With r²SCAN, we obtain for SrCrFeP2 (I-4m2, #119) an a of 3.773 Å, a unit-cell parameter c of 12.27 Å, a calculated density of 4.894 g cm⁻³ and an average nearest-neighbor distance of 2.474 Å.

With WC, we obtain for MgCdTe2 (Amm2) a m_h* (harmonic average over directions) of 0.341 m0.

With LDA, we obtain for Mn3HgS4 (Pmm2) (remark: not the ground state) a DOS near E_F (about ±0.2 eV) of 0.236 states/eV per atom, a degree of spin polarisation around E_F of -58.08 % and a highest spin moment of any atom of 4.234 Bohr magnetons.

Calculations on Pb2CdSn3S6 (C2/m, #12) with GGA-PBEsol (remark: doubtful: the gap is so narrow that the bands may be inverted) yield a m_e* of 0.15 m0.

Calculations on Ta5CoRu5Pt (Imm2, #44) with LDA yield a calculated bandgap of 0.00 eV.

Calculations on orthorhombic-II hafnia with HSE yield a calculated bandgap of 4.97 eV. Experimentally, HfO2 (P21/c) has a band gap of 5.9 eV.

With r²SCAN, we obtain for MnSnSb2O8 (Cmmm, #65) (remark: not the ground state) a formation energy from the elements of -1.71 eV atom⁻¹.

Calculations on C6H9N5Pd (P-1, #2) (at 8 gigapascals) with r2SCAN+rVV10 (remark: doubtful) yield a m_h* (harmonic average over directions) of 2.052 m0.

Calculations on YPd4Cu2Si (R-3m, #166) (-1.5% isotropic strain within the (0001) plane) with PET-OMat-S (machine-learned potential) yield a mean atomic volume of 15.4 Å^3/atom.

With r2SCAN+SOC, we obtain for TiCoPtZn (F-43m, #216) (remark: not the ground state) a DOS near E_F (about ±0.2 eV) of 0.339 states/eV per atom, a highest spin moment of any atom of 1.458 Bohr magnetons and a max. abs. orbital moment on a single atom of 0.027 Bohr magnetons.

With DD-RSH-CAM, we obtain for PbGeSeO6 (P312) (on the lattice of PbGeTeO6) a calculated bandgap of 3.49 eV.

With HSE, we obtain for CsKSe (P4/nmm, #129) a calculated minimum direct band gap of 2.896 eV, a m_h* (harmonic average over directions) of 1.715 m0 and a median energy of optical excitations of 6.327 eV.

With r²SCAN, we obtain for Zn8S5Se2Te (P3m1, #156) (+1.5% isotropic strain within the (0001) plane) a calculated bandgap of 0.74 eV.

Calculations on Mo2NiCuAl4 (Amm2) with EAM (force field) (remark: doubtful: it relaxed to a cell whose proportions differ from the given one's by over 8%) yield a lowest zone-centre optic mode frequency (negative when imaginary) of 36.70 1/cm.

With HSE, we obtain for Rb2CaSe2O8 (R-3m, #166) a calculated minimum direct band gap of 6.002 eV.

Calculations on Nb7Ru (I4/mmm, #139) with r²SCAN yield a calculated bandgap of 0.00 eV.

With r²SCAN, we obtain for Sc4In2GaN7 (I4mm, #107) (+2.4% strain along [001], no Poisson relaxation) an average nearest-neighbor distance of 2.222 Å, a shortest Ga nearest-neighbour distance of 2.147 Å and a longest Ga bond length in the first coordination shell of 2.268 Å.

Calculations on TiNbNi2Cu2 (P-3m1) with RPA@r2SCAN yield a formation energy from the elements of -0.11 eV atom⁻¹.

Calculations on NiB2SiO6 (R-3, #148) with r²SCAN yield a mean atomic volume of 8.0 Å^3/atom.

Calculations on Ni5PdIn2 (I4/mmm, #139) with PBEsol+SOC yield a DOS near E_F (about ±0.2 eV) of 1.022 states/eV per atom, a highest spin moment of any atom of 0.297 Bohr magnetons and a max. abs. orbital moment on a single atom of 0.024 Bohr magnetons.

With SevenNet-l3i5 (machine-learned potential), we obtain for GaHfZr2N4 (P2/m, #10) a mean atomic volume of 11.8 Å^3/atom.

Calculations on Cd2SO4 (P2/c, #13) with MACE-MPA-0+D3(BJ) (machine-learned potential) (remark: doubtful) yield a lowest zone-centre optic mode frequency (negative when imaginary) of 20.05 1/cm.

With r²SCAN, we obtain for Zr5Ti3Co2Ag6 (I4mm, #107) (at 5 gigapascals) a DOS near E_F (about ±0.4 eV) of 0.880 states/eV per atom, a degree of spin polarisation around E_F of 17.98 % and a highest spin moment of any atom of 1.346 Bohr magnetons.

With PET-OMat-S (machine-learned potential), we obtain for Sc4As3 (R-3m) (at 4 GPa) a mean atomic volume of 20.3 Å^3/atom.